DFT results

Within r2SCAN, Ni9ScCa2 in #166 is found to have a calcium electric field gradient (V_zz) of -0.49 ×10²¹ V/m², an EFG asymmetry parameter η at the Ca site of 0.00, a magnitude of C_Q(Ca) of 0.483 MHz, a max. NQR freq. (Ca) of 0.103 MHz, a scandium electric field gradient (V_zz) of 3.68 ×10²¹ V/m² and an EFG asymmetry parameter η at the Sc site of 0.00.
Cu2Y2O5 in #12 was studied in r2SCAN, where its splitting between the top valence band and the next same-spin band equals 0.04 eV.
Within r2SCAN, Ni7Hf3As4 in #12 is found to have a volume-normalised absorption cross-section of a small spherical particle in water over 400–700 nm of 13 μm²/μm³ and a volume-normalised absorption cross-section of a small spherical particle in water over 700–1350 nm of 4.7 μm²/μm³.
Within r2SCAN, PbFCl-type zirconium oxysulfide is found to have a mean Bader charge on zirconium atoms of 2.45 e, a mean Bader charge on oxygen atoms of -1.32 e and a mean Bader charge on sulfur atoms of -1.13 e.
C6H10Cl2N2O in #2 was studied in r2SCAN+rVV10, where its elastic tensor component C24 equals 1.5 GPa, its elastic tensor component C25 equals 0.3 GPa, its elastic tensor component C26 equals -4.0 GPa, its elastic tensor component C34 equals 1.5 GPa, its elastic tensor component C35 equals -8.1 GPa and its elastic tensor component C36 equals -2.1 GPa.
RhNi2Mg2O6 in #12 was studied in r2SCAN+U, where its elastic shear modulus equals 89.5 GPa, its Young's modulus (Y) equals 225 GPa, its Poisson's ratio σ equals 0.25, its ρ_calc equals 5.51 g/cm^3, its K equals 152 GPa and its universal anisotropic index equals 0.09.
Within r2SCAN+SOC, InScCs2I6 in #225 is found to have an energy separation of the spin-split valence bands of 0.00 meV, a VB spin-splitting coefficient α of 0.00 eV Å, a spin-orbit-induced spin splitting in the conduction band of 0.00 meV and a conduction band spin splitting parameter α_c of 0.00 eV Å.
Os2KO6 in #2 was studied in r2SCAN, where its average volume per atom equals 12.4 Å³ per atom. In the lab, Os2KO6 (Fd-3m) shows a volume of 14.25 Å³/atom (diffraction).